ZrTaSiGe (Pmn21, No. 31) / PET-OMat-S (machine-learned potential) / bulk modulus B: 102 GPa
CrTaSe4, sheet / r2SCAN / electronic DOS in a window of about ±0.2 eV centered on the Fermi energy: 0.207 states/eV per atom / spin polarization around the Fermi energy: 0.48 % / largest single-site spin moment (m_max): 2.880 μ_B
ScPb2NbO6 (Amm2, No. 38), -1.5% biaxial strain in the (001) plane / WC / calculated minimum vertical band gap: 2.744 eV; vs measured: unstrained ScPb2NbO6 (alloy, Pm-3m): band gap = 3.2 eV (optical absorption edge)
Co5Pt3Pd2 (P2/m, No. 10), spins ferromagnetic / PBE / calculated Eg: 0.00 eV
TaGe2 (P6222), -3% biaxial strain in the (10-10) plane / r2SCAN / c-axis length: 6.540 Å / theoretical density: 11.76 g/cc / mean nearest-neighbour (NN) spacing: 2.592 Å / minimum first-shell distance around Ta: 2.605 Å / distance from tantalum to the furthest atom in its first coordination sphere: 2.964 Å / εzz (z normal to the (10-10) plane): 1.750 %; vs measured: unstrained TaGe2 (C40, P6222): a = 4.96, c = 6.75 Å; unstrained TaGe2 (CrSi2 type, P6222): density = 11.28 g/cm³ (pycnometric)
KCuWN2 (P-4m2) / PET-OMat-S (machine-learned potential) / atomic volume: 17.0 Å3/atom
Mn (Im-3m, No. 229), at 6 GPa / WC (remark: doubtful) / net magnetic moment μ: 0.59 μB per atom
CdHgCl4 (P-4m2) / PBE+D3(BJ) / CBM effective mass: 0.30 m0
InGa2AlSe6 (R3, No. 146), -3% uniaxial strain along [0001], other dimensions held / PBEsol / total energy per atom referenced to zero strain: 7.752 meV atom⁻¹ / σ (uniaxial, tension positive): -3.693 GPa
GaTa (Cmmm, No. 65), -3% uniaxial strain along [010] / LDA / electronic DOS in a window of about ±0.2 eV centered on the Fermi energy: 0.355 states/eV per atom / Fermi velocity averaged over the Fermi surface: 5.859 10⁵ m/s / σ (uniaxial, tension positive): -4.226 GPa
L10 PtNi (P4/mmm, No. 123), at 16 GPa / AM05 / atomic volume: 12.0 Å3/atom
Si2CGe (Cm), -2.4% uniaxial strain along [100] / PBE+D3(BJ) / electronic DOS in a window of about ±0.4 eV centered on the Fermi energy: 0.145 states/eV per atom